DFT results

r2SCAN run on DyCo2SiB (#123) finished: volume = 13 Å^3/atom
r2SCAN run on WO3 (P4/nmm) finished: volume = 14 Å^3/atom [expt.: volume = 13.83 Å³/atom (diffraction)]